Calculated properties

| Formula | Space group | System | Method | Remark | Result | experiment |
|---|---|---|---|---|---|---|
| BaFeO₃ | Pm3̄m, no. 221 | - | DFT (LDA) | - | net magnetic moment μ 0.7 μ_B/atom | saturation moment per atom = 0.7 μB (cubic perovskite, powder, in a saturating field, magnetisation) |
| CsCl-type CsH | Pm-3m | neutral H vacancy, 32-atom cell | DFT-PBE | - | total magnetization of the cell 1 Bohr magnetons; largest local spin magnetic moment μ_spin 0.008 Bohr magnetons | - |
| (100) Pb₄S₂SeTe surface | C2/m, no. 12 | 7.0 Å thick layer | DFT-PBEsol | - | electron affinity χ 4.9 eV | - |
| Sr6Ca3La5 | Pm | - | WC | - | enthalpy of formation 0.1 eV per atom | - |
| carbon | - | N at a substitutional site in a sheet, +1.5% in-plane biaxial strain, 3.12% N doping | SCC-DFTB+LJ (tight binding) | doubtful | total magnetization of the cell 0.000 Bohr magnetons; largest local spin magnetic moment μ_spin 0.000 Bohr magnetons | - |
| InAlO₃ | R32, no. 155 | Zn-for-In substitution, substitution level 1/8 | DFT-PBEsol | - | lattice constant a 5.170 Å; unit cell dimension c 13.56 Å; mean distance between the dopant and its 6 nearest neighbours 2.165 Å; per-atom volume change ΔV/V_0 -1.166 % | - |
| Pt₄Te₃SSe₄ | - | sheet | DFT-HSE06 | doubtful: it includes the strain energy of another functional's geometry | enthalpy of mixing from the two-dimensional end members PtSSe and PtTeSe of the same structure type -1.240 meV per atom | - |
| Ni2P | P-62m | (10-10) surface, 10.1 Å film | PET-OMat-S (machine-learned potential) | - | surface energy γ 1.3 J m-2 | - |
| SnSb₂Te₄ | R3̄m, no. 166 | - | r2SCAN+rVV10 | - | CBM effective mass 0.10 m₀ | - |
| BiSb₃Te₆ | - | I-for-Te substitution (site 3 of 6) in a sheet, substitution level 1/18 | DFT-PBEsol | doubtful | work function Φ 4.4 eV | - |
| 1T-tin(IV) sulfide | - | - | DFT-HSE06 | - | theoretical band-gap energy 2.1 eV | band gap = 2.28 eV (single crystal, p-type, halogen-free vapor transport, 5% excess sulfur) |
| SnGeSeTe | R3m | (11-20) surface, 6.3 Å film | DFT-PBEsol | - | ionization potential (IP) 4.5 eV | - |
| 1T-PtSe2 | P-3m1 | sheet, 2 layers | DFT (LDA) | - | electron affinity χ 4.8 eV | - |
| GeSb₂SeTe₃ | R3m, no. 160 | - | DFT (LDA) | - | V/N 29 Å3/atom | - |
| SiGe₅N₈ | Cc, no. 9 | - | DFT-PBEsol | - | enthalpy of formation -0.3 eV per atom | - |
| ZrSn₃S₈ | P2/m, no. 10 | - | HSE06@PBE | - | theoretical minimum direct band gap 1.844 eV | - |